Simulation summary

compound, space group, case, theory, result, lab value
RbZn4SbTe3O16, "P2/m, No. 10", -, r2SCAN, net magnetization 0.00 μB per atom, -
Sc10C3O8, P-1, -, r2SCAN, crystal elongation from the Wulff construction 1.03; ECS flatness 1.04; percentage of total facet area from the dominant form in the equilibrium morphology 28 %; Wulff-averaged surface energy 1.27 J/m²; formation energy E_f of 5 nm NPs -2.639 eV atom⁻¹; degree of sphericity of the equilibrium crystal habit 0.85, -
strontium magnesium ruthenium oxide Sr3Mg2RuO3, "P4/nmm, No. 129", -, r2SCAN, crystal density 5.00 g cm⁻³; energy above the lowest-energy combination of other phases 106 meV atom⁻¹; atomisation energy per atom 4.55 eV atom⁻¹; electronic density of states at the Fermi level N(E_F) 0.12 per eV per atom, -
Bi4Mo2O11(O2), "P1, No. 1", -, r2SCAN+rVV10, net magnetization 0.00 μB per atom, -
lithium gallium aluminum germanide Li2GaAlGe2, "P-4m2, No. 115", -, r2SCAN, volume 17.7 Å³ per atom, -
CsCuWMo2O10, P21/m, "(100) surface, on: cation", r2SCAN+U, adsorption energy of CO at a cation site -0.96 eV; adsorption energy of H2O at a cation site -0.42 eV; ΔΔE_ads(CO − H2O) at a metal/metalloid ion site -0.53 eV, -
Rb4Sr2ZrNbO7N, "Pc, No. 7", -, r2SCAN+rVV10, ΔH_f -2.46 eV atom⁻¹, -
iron cobalt germanide FeCo6Ge3, "P21/m, No. 11", (10-2)-oriented surface, r2SCAN, vacuum work function 4.60 eV, -
cesium vanadium sulfide CsVS3, "Immm, No. 71", -, HSE06, computed energy band gap 1.47 eV, -
rubidium gadolinium scandium oxide Rb2GdScO4, "Pnnm, No. 58", -, r2SCAN+rVV10, shear modulus μ 55 GPa; elastic modulus (E) 138 GPa, -
Pb2CdS2F2, "P42/nmc, No. 137", -, G0W0 with spin-orbit coupling, computed energy band gap 2.80 eV, -
Ca3Mg3Te2O12, Ia-3d, -, "r2SCAN+U, scaled to measurement", Mn²⁺ luminescence energy from r2SCAN+U 2.25 eV, -
Co3Ni5, P-6m2, -, r2SCAN, net magnetization 1.17 μB per atom, -
mercury gallium sulfide HgGa2S4, "I-42m, No. 121", -, r2SCAN, volume 22.7 Å³ per atom, HgGa2S4 (I-4): volume 22.21 Å³/atom (diffraction)
Tl2Si4O9, "P63/m, No. 176", -, DD-r2SCANH with spin-orbit coupling, DD-r2SCANH minimum direct gap minus fundamental gap 0.09 eV, -
actinium silver oxide AcAgO2, "R-3m, No. 166", -, r2SCAN, volume 21.2 Å³ per atom, -
Ca3Ge2S2, R-3m, -, r2SCAN, net magnetization 0.00 μB per atom, -
trigonal Mg3Sb2, -, -, r2SCAN+rVV10, ΔH_f -0.49 eV atom⁻¹, formation enthalpy -68.1 kcal/mol
Cs2BaZn4Ga4Sb8O32, "P-4, No. 81", -, r2SCAN, volume 12.9 Å³ per atom, -
K3Ta4N8, P-4, -, r2SCAN, crystal density 5.27 g cm⁻³; energy above the lowest-energy combination of other phases 158 meV atom⁻¹; atomisation energy per atom 5.81 eV atom⁻¹; electronic density of states at the Fermi level N(E_F) 0.38 per eV per atom, -
LiHgSi3B3O12, "P-1, No. 2", -, r2SCAN, incompressibility 96 GPa, -
scandium vanadium oxide Sc7VO12, "C2/c, No. 15", (11-1)-oriented surface, r2SCAN, IP 3.87 eV, -
LaAgO3, Pbcm, -, r2SCAN, volume 15.0 Å³ per atom, -
NiBeP, Pnma, -, r2SCAN, volume 11.6 Å³ per atom, -
aluminum arsenide AlAs, -, (110)-oriented surface, RPBE, chlorine adsorption energy calculated with the RPBE functional -0.39 eV, -
barium strontium vanadium oxide Ba6Sr4V6O25, "P1, No. 1", -, r2SCAN, elastic modulus (E) 71 GPa, -
magnesium osmium bromide Mg2OsBr6, "R-3, No. 148", -, r2SCAN+rVV10, volume 25.3 Å³ per atom, -
Mn2Fe3Si3, Cmcm, -, r2SCAN, highest magnetic moment on any atom 3.28 μ_B; saturation magnetisation μ_0M_s 1.44 T; Fermi-level spin polarization magnitude 37 %; energy of the lowest non-ferromagnetic order relative to the ferromagnetic state 30 meV per magnetic atom, -
Ca4Ga2As2S3, R-3m, -, r2SCAN, volume 23.0 Å³ per atom, -
NiScGa15Sn7O40, Pm, -, r2SCANh, net magnetization 0.00 μB per atom, -
Zr-In compound Zr3In, "I4/mmm, No. 139", -, r2SCAN, net magnetization 0.00 μB per atom, -
PbSe, Cmcm, -, HSE06, computed energy band gap 1.23 eV, "PbSe (Fm-3m): band gap 0.26 eV (295 K, optical absorption edge)"